Calculated properties

Within HSE06, the (001) facet of θ-aluminum oxide (10.9 Å film) is found to have a VBM depth below vacuum of 7.8 eV.
Hg replacing Ga in GaSb (gallium antimonide) (1 in 16) was studied in r2SCAN, where its energy of substitution equals 0.9 eV.
Within r2SCAN, a neutral P vacancy (next to 1 Mo, 4 Ta and 1 W) in Ta2WMoP4 in Amm2 (24-atom cell) is found to have an average outward breathing displacement of the defect's nearest neighbours of 0.011 Å and a maximum displacement of a host atom from its unrelaxed position of 0.069 Å.
Al substituting for Si in GeSiC2 in R3m (1 in 7) was studied in SCAN (remark: doubtful: it includes the strain energy of another functional's geometry), where its energy of substitution equals 0.2 eV.
Within MACE-MPA-0 (machine-learned potential), As substituting for Si (next to 6 Co, 1 Ru and 6 Si) in Co3RuSi4 in R3 (1 in 16) is found to have an energy of substitution of 1.3 eV.
BMgNaO3 in C2/c, No. 15 was studied in HSE06, where its calculated widest DOS gap near the Fermi level E_F equals 5.663 eV and its calculated HOMO-LUMO gap equals 5.663 eV.
Within PBE, the (100) facet of Au3Ti in I4/mmm, No. 139 (6.4 Å film) is found to have a γ_surf of 1.2 J/m².
BaO6PbSrTi in Pmm2, No. 25 was studied in HSE06, where its calculated band-gap energy equals 2.5 eV.
Within LDA, Ti2TaCo6Al3 in Pmm2 is found to have a calculated band-gap energy of 0.0 eV.
Within PBEsol, CdTi in P4/nmm, No. 129 is found to have a unit-cell edge length a of 2.864 Å, a c-axis length of 8.866 Å, a mass per unit volume of 7.322 g/cm³, a mean NN distance of 2.835 Å and a minimum distance between any two atoms of 2.807 Å. Experimentally, CdTi (P4/nmm) has a = 2.904, c = 8.954 Å (B11).
GeHf2O8Ti in P2, No. 3 was studied in PBE0, where its calculated band-gap energy equals 5.4 eV.
Within r2SCAN, a two-dimensional (2D) nanosheet of PtSTe (remark: doubtful) is found to have a VBM depth below vacuum of 6.6 eV.
Within PBE+D3(BJ), BaH3NSe6Sr in P-62c, No. 190 (remark: doubtful: it includes the strain energy of another functional's geometry) is found to have an energy relative to the composition-weighted average of Ba2H3NSe6 and Sr2H3NSe6 in their P-62m forms of 5.974 meV/atom.
A neutral Al vacancy (site 2 of 2) in Al4C3 in C2/m (under +1.2% of biaxial strain in the (11-20) plane, 28-atom cell) was studied in PBEsol (remark: doubtful), where its net μ_spin per cell equals 0.207 μ_B and its largest local spin magnetic moment μ_spin equals 0.078 μ_B.
Within MACE-MPA-0 (machine-learned potential), Al2N4ScY in P1, No. 1 is found to have a bulk modulus K of 116 GPa.
A neutral Be interstitial in BeSe (beryllium selenide) in P63mc, No. 186 (under -3% of biaxial strain in the (0001) plane, 36-atom cell, Se-rich) was studied in MACE-MPA-0+D3(BJ) (machine-learned potential), where its E_form equals 3.6 eV.
Within TPSS, B3Fe2Ni2 in C2/c, No. 15 is found to have a DOS spin polarization near E_F of -34.20 % and a largest local spin magnetic moment μ_spin of 1.452 μ_B.
Within PBEsol+D3, a neutral Mg vacancy (site 3 of 3) in Mg6ZnO7 in C2/m (42-atom cell) is found to have a net μ_spin per cell of 2 μ_B and a largest local spin magnetic moment μ_spin of 0.268 μ_B.
Within LDA (VWN), the (110) facet of B2 MnPd (17.4 Å film) (remark: not the ground state; doubtful: it includes the strain energy of another functional's geometry) is found to have a γ_surf of 1.7 J/m².
The (100) facet of t-zirconium dioxide (5.4 Å film) was studied in PBE, where its calculated band-gap energy equals 2.6 eV. In the lab, bulk ZrO2 (tetragonal, P42/nmc) shows a band gap of 5.8 eV.
Within revPBE, Sc replacing Hf in anatase hafnia (1 in 10) is found to have a net μ_spin per cell of 1 μ_B and a largest local spin magnetic moment μ_spin of 0.080 μ_B.
FeSi-type chromium monosilicide was studied in PBEsol, where its electronic DOS in a window of about ±0.2 eV centered on the Fermi energy equals 0.981 states/eV per atom, its DOS spin polarization near E_F equals 14.45 % and its largest local spin magnetic moment μ_spin equals 0.572 μ_B.
Within PBEsol, Ag2AlSc in Fm-3m, No. 225 is found to have a unit-cell edge length a of 6.510 Å, a mass per unit volume of 6.927 g/cm³, a mean NN distance of 2.819 Å and a minimum distance between any two atoms of 2.819 Å. In the lab, Ag2AlSc (Fm-3m) shows a = 6.564 Å.
A neutral Sb vacancy (next to 1 Al and 3 In) in ordered In0.2Ga0.4Al0.4Sb in Cm, No. 8 (30-atom cell) was studied in PBE, where its average outward breathing displacement of the defect's nearest neighbours equals -0.405 Å and its maximum displacement of a host atom from its unrelaxed position equals 0.605 Å.